Simulation summary

OFR2 run on Hf2PdAg (P4/mmm) finished: volume per atom = 18.3 Å³/atom
DFT (LDA) run on Cr5Re (#10) finished: computed bandgap = 0.00 eV
PET-OMat-S (machine-learned potential) run on Sn2C (#225) finished: volume per atom = 21.3 Å³/atom
DFT-HSE06 run on AlGa2Zr (#119) finished: computed bandgap = 0.00 eV
DFT-r2SCAN run on Ta3Si (I4/mmm) finished: heat of formation = -0.10 eV/atom [experiment: Ta3Si (P42/n): formation enthalpy = -0.399 eV/atom (298 K)]
DFT-PBEsol run on ordered W0.5Mo0.5Pt (#47) finished: volume per atom = 15.0 Å³/atom
DFT-HSE06 run on Al3W3Nb2TaTi3 (#44) finished: volume per atom = 16.3 Å³/atom
DFT-r2SCAN run on ordered Sn0.375Si0.125Ge0.5 (#25), at 1.5 GPa finished: DOS near EF (about ±0.2 eV) = 0.034 states/eV per atom
DFT-PBEsol run on Zn2NaRbAs2 (#164), on the lattice of RbNaZn2P2 (remark: doubtful) finished: static dielectric constant = 14.7
EAM (force field) run on L12 AgPt3 (#221), -0.8% uniaxial strain along [001] finished: lowest zone-centre optic mode frequency (negative when imaginary) = 102.1 cm⁻¹
PET-OMAD-S (machine-learned potential) run on Al7CdLa2 (#99) finished: elastic stiffness constant C44 = 18.76 GPa, Hill-averaged Poisson ratio = 0.354, aggregate compressional wave velocity VP = 4.527 km s⁻¹, speed of sound (shear waves, polycrystal) = 2.152 km s⁻¹, Debye temperature derived from elastic moduli = 261.2 K
DFT-r2SCAN run on hexagonal MnCoGe (P63/mmc), +2.4% biaxial strain in the (10-10) plane, other dimensions held finished: lowest zone-centre optic mode frequency (negative when imaginary) = -119.4 cm⁻¹
LC-ωPBE run on Al6Sr4O12Te (#217) (remark: without LO-TO splitting) finished: highest phonon wavenumber at q = 0 (without LO–TO splitting) = 954 cm⁻¹
DFT-r2SCAN run on Ga3InSb2As2 (#25) finished: volume per atom = 27.1 Å³/atom
DFT-r2SCAN run on CaCs2Se2 (#72) finished: lattice constant a = 7.989 Å, cell parameter along the b axis = 14.43 Å, cell parameter along the c axis = 7.333 Å, ρ = 3.644 g cm⁻³, average nearest-neighbor distance = 3.141 Å
DFT-PBEsol run on NbTiHf2N4 (#10) finished: volume per atom = 10.7 Å³/atom
DD-RSH-CAM run on MnSiO3 (#148), on the lattice of MnGeO3 finished: computed direct gap Eg,dir = 6.333 eV, highest spin magnetic moment among all atomic sites = 4.501 Bohr magnetons
DFT (LDA) run on AgY2Cd (#225) finished: volume per atom = 23.1 Å³/atom
DFT-r2SCAN run on Y2Pt3PdAl2 (P3m1) finished: ρ(300 K) = 19.1 μΩ·cm
optB86b-vdW run on NiMn3 (#221) (remark: doubtful; without LO-TO splitting) finished: highest phonon wavenumber at q = 0 (without LO–TO splitting) = 263 cm⁻¹
DFT-PBEsol run on Al3Ga2InAs6 (#156) finished: computed direct gap Eg,dir = 0.540 eV
DFT-r2SCAN run on HgAg2I4 (#121) finished: volume per atom = 38.5 Å³/atom [experiment: HgAg2I4 (I-4): volume = 36.01 Å³/atom (diffraction)]
DFT (LDA) run on IrB2 (Pmmn) finished: volume per atom = 9.3 Å³/atom
PET-OMat-S (machine-learned potential) run on LiAu3Y4 (#123), +2.4% biaxial strain in the (001) plane finished: lowest zone-centre optic mode frequency (negative when imaginary) = 31.97 cm⁻¹
DFT-PBEsol run on IrTi5 (#123) finished: volume per atom = 15.9 Å³/atom
DFT-PBEsol run on BaMgAg2Te2F2 (P4mm) (remark: without LO-TO splitting) finished: highest phonon wavenumber at q = 0 (without LO–TO splitting) = 266 cm⁻¹
AM05 run on PdRb2F3Br (#38) (remark: doubtful) finished: directionally averaged hole effective mass (harmonic mean) = 2.659 m_0
DFT-HSE06 run on In3Pd2 (#164), -2.4% biaxial strain in the (0001) plane finished: lowest zone-centre optic mode frequency (negative when imaginary) = 94.04 cm⁻¹
DFT-PBEsol run on L12-ordered Ni3Au, on the lattice of AuCu3 finished: lowest zone-centre optic mode frequency (negative when imaginary) = 121.3 cm⁻¹
DFT-r2SCAN run on InAu5 (#12) finished: volume per atom = 18.1 Å³/atom
PET-OMAD-S (machine-learned potential) run on Au2ScInSi2 (#187) finished: lowest zone-centre optic mode frequency (negative when imaginary) = 69.34 cm⁻¹
r2SCAN+D3(BJ) run on Sr2TeI2 (#164), +1% biaxial strain in the (0001) plane finished: volume per atom = 42.6 Å³/atom